First-principles data

compound & symmetry & case & expt. & theory & computed energy band gap [eV] \\
\hline
hexagonal WMoS2Se2 & P-6m2, hexagonal & - & WMoS2Se2 (alloy, P63/mmc): optical gap = 1.74 eV (nanostructure, UV-Vis absorbance) & DFT-r2SCAN & 0.9 \\
Pb2ZrTiO6 & P4/mmm & - & - & DFT-PBE & 1.7 \\
hexagonal MoSeTe & P-6m2, hexagonal & - & - & HSE06@PBE & 1.1 \\
monoclinic Cu4O2SeS & P2, monoclinic & (001) in-plane biaxial strain of -0.75% & - & DFT-PBEsol & 0.0 \\